DFT results

compound  symmetry  case  measured  functional  cell volume per atom [A^3/atom]
C18H10Cl2N2O4  P21/c  -  volume = 10.73 Å³/atom (305 K, diffraction)  rVV10  10.1
HfZrVTe6  Cm  spins ferromagnetic  -  rVV10  29.9
Pd2ScTe3  P-3m1  -  -  PBEsol  23.1
HgGa4As4S  R3m  +1.2% biaxial strain in the (10-10) plane  -  r2SCAN  23.7
In4AlP2As3  R3m  -  -  LDA  25.5
HfPd2In  P4/mmm  -1.5% uniaxial strain along [100]  -  LDA  17.2
Ga4Al4Se7S  P3m1  +1.5% biaxial strain in the (0001) plane  -  PET-MAD-S 1.6+D3(BJ) (machine-learned potential)  24.7
TaGe  P63/mmc  -  -  MACE-MPA-0 (machine-learned potential)  21.8
Sn2ZrPbO6  P4mm  at 7.5 GPa  -  PBEsol  13.3
SrFe2Se4  I4/m  -  -  PBEsol  21.2
Hf4TaSe8Te2  P3m1  -  -  r2SCAN+rVV10  25.7
UV2O6  C2/m  -  -  MACE-MPA-0 (machine-learned potential)  12.4